Simulation summary

orthorhombic SrPbO3 in Pnma; r2SCANh; volume per atom 15 Å³/atom [measured: volume 14.54 Å³/atom (diffraction)]
chalcopyrite AgGaS2 in I-42d; revPBE+D3; bulk modulus B 66 GPa [measured: bulk modulus 67 GPa (chalcopyrite)]